DFT results

- orthorhombic Ta₂O₅ [Cmmm, no. 65], (110) face, 7.4 Å film: PBEsol E_vac − E_CBM 3.95 eV; vs observed: Ta2O5 (phase not stated): electron affinity 3.3 eV
- BN, nanosheet: revPBE+D3(BJ) E_vac − E_CBM 1.05 eV
- monoclinic AlGaN₂ [Cm, no. 8], (010) face, 7.9 Å film: PBE0@PBE E_vac − E_CBM 2.91 eV
- Si₃N₄, (0001)-oriented slab, about 7 Å thick, with Sb for the outermost N: PBEsol E_vac − E_CBM 3.74 eV
- rhombohedral GeSb₂Te₄ [R3m, no. 160], nanosheet, 2 layers: r2SCAN+rVV10 (remark: doubtful) E_vac − E_CBM 5.37 eV
- orthorhombic ZrHfO₄ [Pmmn, no. 59], (100) face, 3.6 Å film: PBEsol E_vac − E_CBM 2.48 eV
- rhombohedral SnSiGe₂ [R3m, no. 160], (112̄0) face, 8.4 Å film, hydrogen-capped: LDA E_vac − E_CBM 3.86 eV
- CsCl-type TlI, (110) face, 8.9 Å film: r2SCAN E_vac − E_CBM 3.59 eV; vs observed: TlI (Cmcm): electron affinity 3 eV
- 3R-MoS₂, nanosheet, 4 layers: HSE06 (remark: doubtful) E_vac − E_CBM 4.25 eV; vs observed: MoS2 (P63/mmc): electron affinity 4 eV
- chlorargyrite (AgCl), (001) face, 16.9 Å film: HSE06@PBE E_vac − E_CBM 4.21 eV; vs observed: AgCl (Fm-3m): electron affinity 3 eV
- WMoSe4 [Pmma], sheet, 1 layer: PBE+D3(BJ) E_vac − E_CBM 3.65 eV
- zinc-blende ZnSe [F4̄3m, no. 216], (110) face, 10.0 Å film: PBE E_vac − E_CBM 3.74 eV; vs observed: electron affinity 4.12 eV ((110) face, photoemission ionisation energy minus band gap)